Calculated properties

LAK run on AlN (space group Fm-3m) finished: calculated bandgap = 5.8 eV [expt.: AlN (phase not stated): band gap 6.2 eV (extrapolated to 0 K, Varshni fit)]
r²SCAN+rVV10 run on Sc3CoAl3Ge2 (space group P-62m), +1.5% biaxial strain in the (10-10) plane, other dimensions held finished: calculated bandgap = 0.0 eV
DFT (PBEsol) run on ordered Zn0.5Cd0.5N6 (space group P1) finished: calculated bandgap = 3.0 eV
r²SCAN+D4 run on α-carbon tetrafluoride (space group C2/c), 1 GPa finished: calculated bandgap = 10.7 eV
WC run on LuInSe2 (space group Amm2) finished: calculated bandgap = 0.0 eV
DFT (r2SCAN) run on stannite-type copper zinc germanium selenide, +2% (001) biaxial strain (remark: doubtful: the gap is so narrow that the bands may be crossed or inverted) finished: calculated bandgap = 0.0 eV [expt.: unstrained Cu2ZnGeSe4 (phase not stated): band gap 1.63 eV (direct)]
DFT (r2SCAN) run on NbV2Mo (space group C2) finished: calculated bandgap = 0.0 eV
hybrid DFT (HSE06) run on IrNiIn4 (space group P4/mmm) finished: calculated bandgap = 0.0 eV
r²SCAN-L run on MgRuSn (space group Pmmm), in the unit cell of MgRuGa finished: calculated bandgap = 0.0 eV
hybrid DFT (HSE06) run on ScVO4 (space group I41/amd), on the lattice of DyVO4 finished: calculated bandgap = 4.1 eV [expt.: unstrained ScVO4 (I41/amd): optical gap 3.49 eV (77 K, lowest band of the luminescence excitation spectrum)]
vdW-DF-C09 run on VAu4 (space group C2/m) finished: calculated bandgap = 0.0 eV
PBEsol0 run on ordered Mg0.25Hg0.75S (space group P3m1) finished: calculated bandgap = 1.6 eV
rSCAN run on In3Al2NAs4 (space group R3m), on the lattice of In3Al2NP4 finished: calculated bandgap = 0.0 eV
hybrid DFT (HSE06) run on NaBaAgSnS4 (space group I-4), 3 GPa finished: calculated bandgap = 2.3 eV
DFT (r2SCAN) run on scheelite-type barium tungstate, C2/c symmetry prior to optimization finished: calculated bandgap = 5.1 eV
hybrid DFT (HSE06) run on VMn3Sn2C2 (space group P3m1), in the unit cell of VMn3Ga2C2 finished: calculated bandgap = 0.0 eV